zinc-blende cadmium telluride (No. 216)
functional: DFT-LDA
direction-averaged hole mass m$_h$ (harmonic mean): 0.123 mₑ
Voigt–Reuss–Hill shear modulus: 15.09 GPa
isotropic Young's modulus in the Voigt–Reuss–Hill (VRH) scheme: 40.96 GPa
elastic modulus C$_{11}$: 59.93 GPa
elastic modulus C$_{12}$: 41.82 GPa
experiment: hole mass = 0.72 mₑ (of the heavy hole), shear modulus = 14 GPa (polycrystal, 298 K), Young's modulus = 38.1 GPa (literature aggregate value), C11 = 53.3 GPa (cubic, single crystal, 300 K, ultrasonic or resonance frequency), C12 = 36.5 GPa (cubic, single crystal, 300 K, ultrasonic or resonance frequency)

rock-salt rubidium fluoride (No. 225)
functional: TASK
remark: doubtful
direction-averaged hole mass m$_h$ (harmonic mean): 1.234 mₑ

rhombohedral Ac1 Bi1 Cd2 O6 (No. 146), -2.4% biaxial strain in the (0001) plane
functional: MGGAC
direction-averaged hole mass m$_h$ (harmonic mean): 3.064 mₑ

tetragonal Ag2 Ga1 S4 Sc1 (No. 121)
functional: GGA-PBEsol
remark: doubtful
direction-averaged hole mass m$_h$ (harmonic mean): 1.044 mₑ